Crystal; Symmetry; Case; Method; Remark; Ionization energy [eV]; observed
Al₃GaAs₃Sb; Cm, monoclinic; (010) surface, 4.1 Å thick layer; PBE+D3(BJ); -; 5.2; -
In5As4Sb; I-4m2; (100) surface, 6.6 Å film; DFT (r2SCAN); -; 4.9; -
H₂CdO₂; -; sheet; DFT (r2SCAN); -; 4.5; -
AlCaAs; P3m1, trigonal; (11-20) surface, 7.9 Å thick layer; DFT (PBEsol); -; 3.3; -
platinum disulfide; -; sheet; DFT (PBEsol); -; 6.3; -
MgCdSTe; R3m; (11-20) surface, 6.5 Å film; DFT-LDA; -; 5.8; -
ZrSeS; -; sheet; DFT (PBE); -; 5.9; -
BaCd₂SbBi; P3m1, trigonal; (11-20) surface, 9.9 Å thick layer; revPBE; -; 3.4; -
ZnMg₄O₅; C2/m, monoclinic; (100) surface, 8.6 Å thick layer; DFT-LDA; -; 4.8; -
α-SnSe; Pnma; sheet, 2 layers; DFT (PBE); -; 4.5; SnSe (orthorhombic (GeS-type, Pnma)): ionisation energy = 4.92 eV ((100) face, XPS secondary cut-off)
silver aluminum telluride; R-3m, rhombohedral; (11-20) surface, 8.2 Å thick layer; DFT (PBE); -; 5.5; -
Sb₄SeSTe₄; -; sheet; revPBE; doubtful; 5.5; -